Simulation summary

A neutral Ta vacancy in TaSiC2 (space group R3m) (28-atom cell) was studied in DFT-PBEsol, where its DOS near E$_F$ (about ±0.4 eV) equals 0.245 states/eV per atom.
Within DFT-PBE, TaMoN2 (space group P-6) (remark: doubtful: the average over energy may be far from the value at the Fermi level itself, and can even change the other way) is found to have a DOS near E$_F$ (about ±0.4 eV) of 0.457 states/eV per atom.
C2 Nb1 Zr1 (space group No. 166) was studied in DFT-PBEsol, where its DOS near E$_F$ (about ±0.4 eV) equals 0.315 states/eV per atom.
A neutral missing niobium atom (v$_\text{Nb}$) in rock-salt niobium monocarbide (32-atom simulation cell) was studied in DFT-r2SCAN, where its DOS near E$_F$ (about ±0.4 eV) equals 0.335 states/eV per atom.
A neutral molybdenum-on-selenium antisite (Mo$_\text{Se}$) (next to 2 Mo and 1 Ti) in Mo3 S4 Se4 Ti1 (space group No. 25) (24-atom simulation cell) was studied in rev-vdW-DF2, where its DOS near E$_F$ (about ±0.4 eV) equals 0.309 states/eV per atom.
Within DFT-PBE, neutral hydrogen in an interstitial position (H$_\text{i}$) in ordered W$_{0.5}$Mo$_{0.5}$N (space group No. 25) (32-atom simulation cell) is found to have a DOS near E$_F$ (about ±0.4 eV) of 0.490 states/eV per atom.
Ge1 Si3 Sn2 (space group No. 156) was studied in DFT-PBE (remark: doubtful), where its DOS near E$_F$ (about ±0.4 eV) equals 0.094 states/eV per atom.
Within DFT-PBE, a neutral missing silicon atom (v$_\text{Si}$) in ordered TiSi$_{0.5}$Ge$_{0.5}$ (space group No. 47) (32-atom simulation cell) is found to have a DOS near E$_F$ (about ±0.4 eV) of 0.741 states/eV per atom.
Within revTPSS, ordered Sn$_{0.25}$Si$_{1.25}$Ge$_{0.5}$C (space group No. 1) is found to have a DOS near E$_F$ (about ±0.4 eV) of 0.189 states/eV per atom.
A neutral C-on-B antisite in BC2As (space group Pmm2) (under +1% of biaxial strain in the (100) plane, 32-atom cell) was studied in DFT-PBEsol, where its DOS near E$_F$ (about ±0.4 eV) equals 0.080 states/eV per atom.
Within DFT-r2SCAN, a copper-on-platinum substitution (Cu$_\text{Pt}$) in pyrite-type platinum diantimonide (site fraction 1/8) is found to have a DOS near E$_F$ (about ±0.4 eV) of 0.230 states/eV per atom.
vanadium diselenide (space group No. 164) was studied in PBE+D3(BJ), where its DOS near E$_F$ (about ±0.4 eV) equals 0.637 states/eV per atom, its spin polarization near the Fermi level equals 2.69 % and its largest local magnetic moment (spin contribution) equals 0.451 μ_B.
Mg2CdPr (space group Fm-3m) was studied in DFT-PBE, where its DOS near E$_F$ (about ±0.4 eV) equals 1.731 states/eV per atom, its spin polarization near the Fermi level equals 76.81 %, its shear modulus (VRH average) equals 17.85 GPa, its isotropic Young's modulus in the Voigt–Reuss–Hill (VRH) scheme equals 46.06 GPa, its elastic constant C$_{11}$ equals 54.11 GPa and its elastic constant C$_{12}$ equals 27.83 GPa.
Within DFT-PBEsol, a neutral missing titanium atom (v$_\text{Ti}$) (site 3 of 3) in ordered Ti$_3$In$_{0.5}$Al$_{0.5}$C (space group No. 123) (30-atom simulation cell) (remark: doubtful: the average over energy may be far from the value at the Fermi level itself, and can even change the other way) is found to have a DOS near E$_F$ (about ±0.4 eV) of 0.662 states/eV per atom.
Within WC, Ag1 Au3 Mg4 (space group No. 229) is found to have a DOS near E$_F$ (about ±0.4 eV) of 0.287 states/eV per atom.
Within PBE+D3(BJ), an arsenic-on-sulfur substitution (As$_\text{S}$) in Nb1 S1 Se3 W1 (space group No. 156) (site fraction 1/4) is found to have a DOS near E$_F$ (about ±0.4 eV) of 0.493 states/eV per atom.
A neutral missing iridium atom (v$_\text{Ir}$) in Co2 Ir1 (space group No. 71) (biaxially strained by +4.5% in the (010) plane, cell of 24 atoms) was studied in DFT-r2SCAN, where its DOS near E$_F$ (about ±0.4 eV) equals 1.087 states/eV per atom, its net spin magnetisation per cell equals 0.001 μ_B and its largest local magnetic moment (spin contribution) equals 2.109 μ_B.
C3 Nb1 Ta5 (space group No. 1) was studied in DFT-r2SCAN, where its DOS near E$_F$ (about ±0.4 eV) equals 0.256 states/eV per atom.
Within AM05, As1 Ga2 N1 (space group No. 160) is found to have a DOS near E$_F$ (about ±0.4 eV) of 0.185 states/eV per atom.
Within DFT-PBE, a cadmium-on-aluminum substitution (Cd$_\text{Al}$) (site 1 of 3) in Ag2 Al5 (space group No. 166) (x_Cd = 20%) is found to have a DOS near E$_F$ (about ±0.4 eV) of 0.333 states/eV per atom.
A lanthanum-on-calcium substitution (La$_\text{Ca}$) in Ca1 In2 Si2 (space group No. 99) (x_La = 25%) was studied in DFT-PBEsol, where its DOS near E$_F$ (about ±0.4 eV) equals 0.214 states/eV per atom.
An antimony-on-tantalum substitution (Sb$_\text{Ta}$) in N1 Nb1 Ta1 (space group No. 157) (x_Sb = 11.1%) was studied in DFT-PBEsol, where its DOS near E$_F$ (about ±0.4 eV) equals 0.400 states/eV per atom.
Within DFT-r2SCAN, δ-hafnium nitride is found to have a DOS near E$_F$ (about ±0.4 eV) of 0.297 states/eV per atom, a shear modulus (VRH average) of 169.0 GPa, an isotropic Young's modulus in the Voigt–Reuss–Hill (VRH) scheme of 425.0 GPa, an elastic constant C$_{11}$ of 626.9 GPa, an elastic constant C$_{12}$ of 124.8 GPa and an elastic constant C$_{44}$ of 129.0 GPa. As measured, HfN (Fm-3m) has a shear modulus of 174 GPa (rock salt), a Young's modulus of 420 GPa (ceramic, 298 K, 5% porosity), a C11 of 679 GPa (295 K, neutron scattering), a C12 of 119 GPa (rock salt) and a C44 of 150 GPa (295 K, neutron scattering).
Within MS2, Cd substituting for Zn in Ta2ZnS4 (space group P-3m1) (1 in 4) is found to have a DOS near E$_F$ (about ±0.4 eV) of 0.243 states/eV per atom.
Within DFT-PBEsol, Co7 Ge6 Ti4 (space group No. 229) is found to have a DOS near E$_F$ (about ±0.4 eV) of 0.624 states/eV per atom.
Within DFT-PBEsol, a platinum-on-gold substitution (Pt$_\text{Au}$) in A15 Nb$_3$Au (site fraction 1/8) is found to have a DOS near E$_F$ (about ±0.4 eV) of 1.137 states/eV per atom.
A neutral sulfur-on-tin antisite (S$_\text{Sn}$) in Nb1 S2 Se2 Sn1 (space group No. 156) (24-atom simulation cell) was studied in DFT (LDA), where its DOS near E$_F$ (about ±0.4 eV) equals 0.350 states/eV per atom.
Within r²SCAN+rVV10, a neutral B vacancy in MnB2 (space group P6/mmm) (24-atom cell) is found to have a DOS near E$_F$ (about ±0.4 eV) of 0.248 states/eV per atom, a net spin magnetisation per cell of 0.000 μ_B and a largest local magnetic moment (spin contribution) of 2.666 μ_B.
Au1 Mg3 (space group No. 194) (biaxially strained by -0.8% in the (0001) plane) was studied in PW91, where its DOS near E$_F$ (about ±0.4 eV) equals 0.293 states/eV per atom.
Se substituting for As in PdAs2 (space group Pa-3) (1 in 16) was studied in DFT-r2SCAN, where its DOS near E$_F$ (about ±0.4 eV) equals 0.231 states/eV per atom.
A cadmium-on-gallium substitution (Cd$_\text{Ga}$) (4-fold site) in Ga4 Sr1 (space group No. 139) (x_Cd = 5%) was studied in optB88-vdW, where its DOS near E$_F$ (about ±0.4 eV) equals 0.246 states/eV per atom.
Within rVV10, a neutral Se vacancy (site 3 of 4) in Zr3Se4Te2 (space group P3m1) (36-atom cell) (remark: doubtful) is found to have a DOS near E$_F$ (about ±0.4 eV) of 0.323 states/eV per atom.